Simulation summary

When BeAl2SiN4 (Pc, no. 7) (temperature: 300) is calculated with r2SCAN+rVV10, the lattice thermal conductivity along the c axis at 300 K (BTE, r2SCAN) is 125.91 W/m-K.

We ran DFT (r2SCAN) on CuAu-I Ga0.5Al0.5As (temperature: 300) and found that its lattice thermal conductivity along the c axis at 300 K (BTE, r2SCAN) is 38.75 W/m-K. In the lab, Ga0.5Al0.5As (alloy, F-43m) shows a thermal conductivity of 11 W/(m K) (alloy).

When ZnGeAsP (Cc, no. 9) (temperature: 300) is calculated with DFT (r2SCAN), the lattice thermal conductivity along the c axis at 300 K (BTE, r2SCAN) is 23.44 W/m-K.

We ran DFT (r2SCAN) on AgTaWO6 (silver tantalum tungsten oxide) (Pna21, no. 33) (temperature: 300) and found that its lattice thermal conductivity along the c axis at 300 K (BTE, r2SCAN) is 1.50 W/m-K.

We ran r2SCAN+rVV10 on BiInS3 (Pnma) (temperature: 300) and found that its lattice thermal conductivity along the c axis at 300 K (BTE, r2SCAN) is 0.92 W/m-K.

We ran DFT (r2SCAN) on AlSiP (R3m, no. 160) and found that its lattice thermal conductivity along the c axis at 300 K (BTE, r2SCAN) is 68.78 W/m-K.

We ran DFT (r2SCAN) on CuBe2GaS4 (copper beryllium gallium sulfide) (I-4, no. 82) (temperature: 300) and found that its lattice thermal conductivity along the c axis at 300 K (BTE, r2SCAN) is 16.19 W/m-K.

We ran DFT (r2SCAN) on GaSiO3 (P1, no. 1) (temperature: 300) and found that its lattice thermal conductivity along the c axis at 300 K (BTE, r2SCAN) is 0.97 W/m-K.

We ran r2SCAN+rVV10 on CuHg2AlS4 (copper mercury aluminum sulfide) (I-42m, no. 121) (temperature: 300) and found that its lattice thermal conductivity along the c axis at 300 K (BTE, r2SCAN) is 0.52 W/m-K.

When ordered Mg0.25Zn0.75O (Pmn21, no. 31) (temperature: 300, grain: 20) is calculated with DFT (r2SCAN), the lattice thermal conductivity along the c axis at 300 K (BTE, r2SCAN) is 30.30 W/m-K.

When In4Se3S (Cm) (temperature: 300) is calculated with r2SCAN+rVV10, the lattice thermal conductivity along the c axis at 300 K (BTE, r2SCAN) is 9.24 W/m-K.

We ran DFT (r2SCAN) on SrSb4O11 (P6322, no. 182) (temperature: 300) and found that its lattice thermal conductivity along the c axis at 300 K (BTE, r2SCAN) is 11.04 W/m-K.

When Mg2ZnTe3 (magnesium zinc telluride) (Cc, no. 9) is calculated with DFT (r2SCAN), the lattice thermal conductivity along the c axis at 300 K (BTE, r2SCAN) is 11.09 W/m-K.

We ran r2SCAN+rVV10 on In2AlAsSe3 (P1, no. 1) (temperature: 300) and found that its lattice thermal conductivity along the c axis at 300 K (BTE, r2SCAN) is 5.43 W/m-K.

We ran r2SCAN+rVV10 on Sc2GeTe4 (C2/m, no. 12) (temperature: 300) and found that its lattice thermal conductivity along the c axis at 300 K (BTE, r2SCAN) is 1.35 W/m-K.

When Mg3SeS2 (P-3m1) (temperature: 300) is calculated with DFT (r2SCAN), the lattice thermal conductivity along the c axis at 300 K (BTE, r2SCAN) is 5.14 W/m-K.

When AgGaSnS4 (I-4) (temperature: 300) is calculated with r2SCAN+rVV10, the lattice thermal conductivity along the c axis at 300 K (BTE, r2SCAN) is 1.48 W/m-K.

We ran DFT (r2SCAN) on Zn2GaO2N (Cmc21) (temperature: 300, grain: 20) and found that its lattice thermal conductivity along the c axis at 300 K (BTE, r2SCAN) is 39.48 W/m-K.

We ran DFT (r2SCAN) on CuBe2GaTe4 (I-4) (temperature: 300) and found that its lattice thermal conductivity along the c axis at 300 K (BTE, r2SCAN) is 16.74 W/m-K.

We ran r2SCAN+rVV10 on PbSnS2 (P21/m) (temperature: 300) and found that its lattice thermal conductivity along the c axis at 300 K (BTE, r2SCAN) is 1.70 W/m-K. Measurements on PbSnS2 (alloy, Pnma) find a thermal conductivity of 0.4 W/(m K) (95% dense, 295 K, laser flash).

We ran DFT (r2SCAN) on ordered Mg0.8Cd0.2Te (I-4, no. 82) (temperature: 300) and found that its lattice thermal conductivity along the c axis at 300 K (BTE, r2SCAN) is 6.19 W/m-K.

When AgAlTe2 (I-42d) (temperature: 300) is calculated with DFT (r2SCAN), the lattice thermal conductivity along the c axis at 300 K (BTE, r2SCAN) is 1.58 W/m-K.

When CdBeSe2 (I-42d) (temperature: 300) is calculated with DFT (r2SCAN), the lattice thermal conductivity along the c axis at 300 K (BTE, r2SCAN) is 6.27 W/m-K.

When ZnBe3Te4 (I-42m) (temperature: 300) is calculated with DFT (r2SCAN), the lattice thermal conductivity along the c axis at 300 K (BTE, r2SCAN) is 20.14 W/m-K.